First-principles data

Task: estimate the PET-OMat-S (machine-learned potential) result for CuGaO2 (Pna21, no. 33) (under uniaxial strain of -2.4% in the [001] direction, other dimensions fixed).
Answer: energy relative to the unstrained cell 4.079 meV/atom and uniaxial stress, positive in tension -4.430 GPa

Task: estimate the r2SCAN result for AgNi8In3 (R3m, no. 160) (+1% isotropic strain within the (10-10) plane).
Answer: lattice constant c 23.93 Å, density 9.492 g/cm³, mean distance to the nearest neighbour 2.526 Å, shortest distance from Ni to its first shell of neighbours 2.390 Å, longest distance from Ni to its first shell of neighbours 2.459 Å and strain normal to the (10-10) plane -1.154 %

Task: estimate the HSE06 result for TiNbNi2Al4 (Pmm2).
Answer: density of states within about 0.2 eV of the Fermi level 0.372 states/eV per atom

Q: What does r2SCAN give for Ag2Al (Pmmn, no. 59)?
A: The longest distance from Al to its first shell of neighbours is 2.968 Å.

Task: estimate the rVV10 result for C20F14N4 (P-1, no. 2) (at a pressure of 3 GPa).
Answer: volume 10.6 Å³/atom

Q: What does PET-MAD-S 1.6 (machine-learned potential) give for ZnSiN2 (R3m) (remark: without LO-TO splitting)?
A: The top optical phonon is 1014 cm-1.

Task: estimate the MACE-MPA-0 (machine-learned potential) result for La3Cd4 (Immm, no. 71).
Answer: energy of formation -0.32 eV/atom

Task: estimate the PBEsol result for V2MoAl (P42/mmc, no. 131) (-1.5% uniaxial deformation along [110]).
Answer: volume 13.9 Å³/atom

Q: What does PBEsol give for LiO2Cl (Cmcm)?
A: The volume is 13.8 Å³/atom.
In experiments on LiO2Cl (P42/ncm), the volume is 14.35 Å³/atom (293 K, diffraction).

Task: estimate the PET-MAD-S 1.6 (machine-learned potential) result for delafossite CuAlO2 (R-3m, no. 166) (-1% uniaxial deformation along [0001]).
Answer: volume 9.9 Å³/atom
Experimentally, unstrained CuAlO2 (R-3m) has a volume of 10.04 Å³/atom (diffraction).

Q: What does r2SCAN give for Mn2Ni3AlS8 (R-3m, no. 166)?
A: The density of states within about 0.4 eV of the Fermi level is 0.439 states/eV per atom, the spin polarisation near the Fermi level is -49.97 % and the largest spin moment on one atom is 4.013 μB.

Task: estimate the PBEsol result for UIrGe2 (Immm, no. 71).
Answer: lattice constant a 4.283 Å, lattice constant b 8.668 Å, lattice constant c 15.83 Å, density 13.01 g/cm³ and mean distance to the nearest neighbour 2.581 Å